Simulation summary

Task: estimate the PBEsol result for cubic CeB₆ (cerium hexaboride) [Pm3̄m, no. 221].
Answer: isotropic shear modulus 121 GPa, isotropic Young's modulus 297 GPa, isotropic Poisson's ratio 0.223, elastic constant C11 503 GPa, elastic constant C12 16.8 GPa and elastic constant C13 16.8 GPa
As measured, CeB6 (Pm-3m) has a C11 of 508 GPa (CsCl-type) and a C12 of 16 GPa (single crystal, 200 K, ultrasonic).

Q: What does BLYP give for trigonal Se [P3221] (remark: it relaxed far from the starting structure)?
A: The electronic permittivity is 2.16.
When it is measured, the electronic permittivity is 6.6 (in the basal plane, crystalline, infrared).

Task: estimate the HSE06+D3 result for orthorhombic cesium lead bromide.
Answer: calculated band gap 2.65 eV

Task: estimate the r2SCAN+rVV10 result for monoclinic Rb₃Nb₂AsSe₁₁ [Cc, no. 9].
Answer: cohesive energy 3.74 eV per atom

Task: estimate the PBE result for orthorhombic Li₂Mo₂O₅(SeO₃)₂ [Pmn2₁, no. 31].
Answer: lattice constant a 8.417 Å, lattice constant b 17.017 Å and lattice constant c 19.649 Å

Q: What does B3LYP give for cubic FeV₂O₄?
A: The spin moment of Fe is 3.36 μB and the spin moment of V is 1.58 μB.
Experimentally, FeV2O4 (Fd-3m) has an ordered moment of 0.85 μB (spinel, for V).

Task: estimate the HSEsol result for rhombohedral Zn₂In₂S₅ [R3m, no. 160].
Answer: calculated band gap 0.92 eV
In the lab, Zn2In2S5 (R3m) shows a band gap of 2.65 eV (IIIa, 77 K, direct, E perpendicular to c, reflection).

Task: estimate the PBEsol result for GdPd [Cmcm].
Answer: spin moment of Gd 6.97 μB

Task: estimate the optB88-vdW result for tetragonal CeCu₂Si₂ [I4/mmm, no. 139].
Answer: lattice constant a 4.104 Å and lattice constant c 9.831 Å
Experiment gives it a = 4.1, c = 9.94 Å (ThCr2Si2 type).

Task: estimate the G0W0 from PBE result for Ba2HgS5 [Pnma] (on the r2SCAN+rVV10 structure).
Answer: calculated band gap 3.02 eV

Q: What does r2SCAN0 give for B2 PdIn?
A: The lattice constant a is 3.249 Å.
In experiments on it, a = 3.246 Å (CsCl type).

Task: estimate the r2SCAN+D3 result for Sn2P2S6 [Pc].
Answer: volume 23.3 Å³/atom
Experimentally, it has a volume of 22.86 Å³/atom (diffraction).

Q: What does PET-OMat, harmonic, on a structure that the potential relaxed and DFT didn't give for monoclinic dicopper tin trisulfide (remark: without LO-TO splitting)?
A: The highest zone-center phonon frequency is 330 cm-1.

Task: estimate the BEEF-vdW result for AlB2-type MnB2 [P6/mmm].
Answer: spin moment of Mn 2.38 μB
When it is measured, the ordered moment is 2.6 μB (for Mn, 77 K).

Q: What does MS2 give for tetragonal SrAuSi₃ [I4mm, no. 107]?
A: The longitudinal speed of sound is 4.91 km/s, the transverse speed of sound is 2.68 km/s and the Debye temperature is 332 K.
In experiments on SrAuSi3 (I4mm), the Debye temperature is 410 K (BaNiSn3 type, polycrystal, calorimetric, specific heat).

Task: estimate the PBE0 result for monoclinic Eu₂O₂(SO₄) (europium oxysulfate) [C2/c, no. 15].
Answer: calculated least direct gap 3.81 eV